Ti₃HfCN₃ (space group R3m); DFT (PBE) (remark: without LO-TO splitting); highest zone-center phonon frequency: 658 cm-1
Si₂CN₄(100) (space group Aea2), 5.5 Å film; DFT (PBE); mean distance to the nearest neighbour: 1.468 Å; distance between the film's outermost nuclei: 4.211 Å; shortest distance between two atoms: 1.202 Å
SiC (space group Ama2); GFN1-xTB (tight binding) (remark: doubtful: it relaxed to a cell whose proportions differ from the given one's by over 8%); density of states within about 0.4 eV of the Fermi level: 0.335 states/eV per atom
gamma-TiCu(100) (space group P4/nmm), 10.9 Å film; PW91; density of states within about 0.2 eV of the Fermi level: 0.840 states/eV per atom
Sb₂SSeTe (space group R3m); MACE-MPA-0+D3(BJ) (machine-learned potential); volume: 27.0 Å³/atom
ε-FeSi-type nickel monosilicide(001), 11.2 Å film; DFT (PBEsol); surface energy: 1.07 J/m2
ordered ZnS₀.₅Se₀.₅ (space group P3m1); PET-OMAD-S+D3(BJ) (machine-learned potential); formation energy: -0.72 eV/atom
YAuCu4 (space group F-43m); DFT (PBE); lattice constant a: 7.146 Å
PtPdGe2 (space group Pmn21), (100) surface, 9.1 Å film; DFT (PBEsol); surface energy: 1.43 J/m2
SiP2 (space group Pbam), sheet, 3 layers; PBE+D3(BJ); electron affinity: 4.27 eV
Mg3Zn4O7 (space group R3m); HSE06@PBE; computed widest gap near the Fermi level: 2.925 eV; computed gap between filled and empty levels: 2.925 eV
In₂AlP₂As(112̄0) (space group P3m1), 6.2 Å film; RPBE; electron affinity: 4.38 eV
Sn₂CGe(101̄0) (space group P6₃mc), 6.8 Å film; DFT (PBE); computed band gap: 0.00 eV
rhombohedral barium metatitanate, Sb_Ti, 1 in 7; DFT (PBE) (remark: doubtful: it includes the strain energy of another functional's geometry); substitution energy: 5.97 eV
GaIn₂P₂As (space group P3m1), Cd_Ga, 1 in 4; DFT (PBE) (remark: doubtful: it includes the strain energy of another functional's geometry); substitution energy: 1.07 eV
NbSi₃C₄ (space group P3m1); MACE-MPA-0 (machine-learned potential); elastic constant C44: 71.80 GPa
stannic selenide (SnSe₂) (space group Fd3̄m); HSE06@PBE; computed band gap: 0.95 eV; vs experiment: SnSe2 (CdI2 type (C6), P-3m1): band gap 1.0 eV (indirect)
InGaAlP₃ (space group Imm2), v_In⁰, 30-atom cell; r2SCAN meta-GGA; net spin moment of the cell: 1.074 μB; largest spin moment on one atom: 0.156 μB
HfPtSe₂Te₂ (space group P3m1), Teᵢ⁰, 24-atom cell; rVV10; density of states within about 0.4 eV of the Fermi level: 0.376 states/eV per atom
Na3SbO4 (space group P-43n), P substituting for Sb, 1 in 4; DFT (PBEsol); substitution energy: -4.66 eV
SrCaSi(010) (space group Pnma), 4.9 Å film; DFT (PBE) (remark: doubtful); computed smallest direct gap: 0.420 eV
Pt2Mo-type MoNi₂(001), 11.4 Å film; DFT (PBE) (remark: doubtful: it includes the strain energy of another functional's geometry); surface energy: 2.53 J/m2
KFeSe2 (space group C2), neutral Se vacancy, 32-atom cell; r2SCAN meta-GGA; net spin moment of the cell: 0.000 μB; largest spin moment on one atom: 3.364 μB
SnSi₄C₃Ge₂ (space group P3m1), Si_Ge⁰ (3-fold site), 30-atom cell; optB88-vdW; density of states within about 0.4 eV of the Fermi level: 0.119 states/eV per atom
ordered ZnSe₀.₅Te₀.₅ (space group P3m1); DFT (PBEsol); computed band gap: 0.45 eV; vs experiment: ZnSe0.5Te0.5 (alloy, F-43m): band gap 2.12 eV
AgCuAl₂ (space group P4mm), Au_Ag, 1 in 8; DFT (PBEsol); substitution energy: -0.48 eV
Ag₂CuSn(100) (space group Pmn2₁), 9.5 Å film; DFT (PBEsol); work function: 4.62 eV
Bi2Se3, sheet; HSEsol; electron affinity: 5.18 eV
BaGe₃ (space group P6₃/mmc); DFT (PBEsol); lattice constant a: 6.747 Å; lattice constant c: 5.074 Å; density: 5.897 g/cm³; mean distance to the nearest neighbour: 2.793 Å; shortest distance between two atoms: 2.589 Å; vs experiment: a = 6.829, c = 5.03 Å (293 K, powder XRD)
2H β-gallium monoselenide, two-dimensional crystal, 1 layer; PBEsol+D3(BJ); ionization energy: 5.90 eV; vs experiment: GaSe (P-6m2): ionisation energy 5.4 eV (ultraviolet photoemission in ultrahigh vacuum)
InScAl₂O₆ (space group R3); DFT (PBE); mean electron effective mass: 0.42 m_e
ordered Hf₀.₂₅Zr₀.₇₅N (space group P3̄m1); LDA (VWN); density of states within about 0.4 eV of the Fermi level: 0.261 states/eV per atom